Calculations on K3Ta2TcO8F [Cmcm] with HSE06 hybrid DFT yield a calculated smallest direct gap of 2.69 eV.
With HSE06 hybrid DFT, we obtain for tetragonal NdVSbO [P4/nmm, No. 129] (remark: 4f levels left out) a calculated smallest direct gap of 0.18 eV.
Calculations on Mg3NF3 [Pm-3m] with HSE06 hybrid DFT yield a calculated smallest direct gap of 5.36 eV.
With r2SCAN+U, we obtain for monoclinic iron(II) oxide (FeO) [C2/c, No. 15] a calculated smallest direct gap of 1.88 eV.
With HSE06 hybrid DFT, we obtain for Ca3PN [Pm-3m] a calculated smallest direct gap of 1.63 eV.
Calculations on orthorhombic Ba2SrAl2N4 [Pnn2, No. 34] with r2SCAN meta-GGA yield a calculated smallest direct gap of 2.05 eV.
With r2SCAN meta-GGA, we obtain for monoclinic manganese disilicide (MnSi2) [C2/m, No. 12] a calculated smallest direct gap of 0.78 eV.
With r2SCAN+U, we obtain for Ti2Ge2O5 [Pnma] a calculated smallest direct gap of 0.49 eV.
Calculations on rhombohedral rubidium niobate (RbNbO3) [R-3c, No. 167] with HSE06 hybrid DFT yield a calculated smallest direct gap of 5.52 eV.
With HSE06 hybrid DFT, we obtain for pekovite (SrSi2B2O8) a calculated smallest direct gap of 7.46 eV.
With r2SCAN meta-GGA, we obtain for triclinic Ag2GaBO4 [P-1, No. 2] a calculated smallest direct gap of 1.13 eV.
With HSE06 hybrid DFT, we obtain for hexagonal Al3BC3 [P6_3/mmc, No. 194] a calculated smallest direct gap of 3.23 eV.
With HSE06 hybrid DFT, we obtain for K2NaLiNb4O8 [P-3m1] a calculated smallest direct gap of 2.33 eV and a calculated electronic band gap Eg with SOC included of 2.21 eV.
With r2SCANh, we obtain for orthorhombic CsFeMoO5 [Pnma, No. 62] a calculated smallest direct gap of 3.71 eV, a ρ_calc of 3.59 g/cm³ and an energy relative to competing phases of 36 meV per atom.
With HSE06 hybrid DFT, we obtain for cubic boron phosphide a calculated smallest direct gap of 4.34 eV. Experimentally, BP (F-43m) has a smallest direct gap of 4.25 eV (film, photo- and electroreflectance).
Calculations on monoclinic AsTeO4Br [P2_1, No. 4] with r2SCAN+rVV10 yield a calculated smallest direct gap of 2.41 eV.
With r2SCAN+U, we obtain for monoclinic CuCo2FeO5 [Cm, No. 8] a calculated smallest direct gap of 0.45 eV.
With HSE06 hybrid DFT, we obtain for orthorhombic CsFeSiO4 [Pmc2_1, No. 26] a calculated smallest direct gap of 4.64 eV and a ρ_calc of 3.82 g/cm³.
Calculations on PtSb2S4 [P4/ncc] with HSE06+D3 yield a calculated smallest direct gap of 1.19 eV and a ρ_calc of 5.79 g/cm³.
Calculations on orthorhombic PbHfF6 [Cmme, No. 67] with HSE06 hybrid DFT yield a calculated smallest direct gap of 6.64 eV.
Calculations on hexagonal lithium oxide (Li2O) [P6_3/mmc, No. 194] with HSE06 hybrid DFT yield a calculated smallest direct gap of 7.21 eV.
With r2SCAN meta-GGA, we obtain for triclinic GeSi2O2 [P1, No. 1] a calculated smallest direct gap of 0.72 eV.
With HSE06 hybrid DFT, we obtain for rhombohedral BeGaAsTe [R3m, No. 160] a calculated smallest direct gap of 1.69 eV, a calculated electronic band gap Eg with SOC included of 1.50 eV, a ρ_calc of 5.15 g/cm³ and an energy relative to competing phases of 14 meV per atom.
With r2SCAN+U, we obtain for cubic Cu2CdO4 [Fd-3m, No. 227] a calculated smallest direct gap of 0.87 eV.
Calculations on orthorhombic Cu3PSe2S2 [Pmn2_1, No. 31] with HSE06 hybrid DFT yield a calculated smallest direct gap of 1.61 eV.
Calculations on monoclinic La2Co2S5 [Pm, No. 6] with r2SCAN+rVV10 yield a calculated smallest direct gap of 0.49 eV.
With HSE06 hybrid DFT, we obtain for hexagonal Ba4TiIr2O12 [P6_3mc, No. 186] a calculated smallest direct gap of 1.92 eV.
With HSE06 hybrid DFT, we obtain for rhombohedral Li2SiTeO6 [R3, No. 146] a calculated smallest direct gap of 5.77 eV.
With HSE06 hybrid DFT, we obtain for triclinic AlSeF7 [P1, No. 1] a calculated smallest direct gap of 7.07 eV and a calculated electronic band gap Eg with SOC included of 7.05 eV.
Calculations on monoclinic RbSc3In3(NO2)F20 [Pm, No. 6] with HSE06 hybrid DFT yield a calculated smallest direct gap of 5.07 eV.
Calculations on RbLiCu2Cl4 [I222] with HSE06 hybrid DFT yield a calculated smallest direct gap of 4.67 eV and a calculated electronic band gap Eg with SOC included of 3.73 eV.
Calculations on trigonal RuSiO6 [P-3, No. 147] with r2SCAN+rVV10 yield a calculated smallest direct gap of 2.95 eV.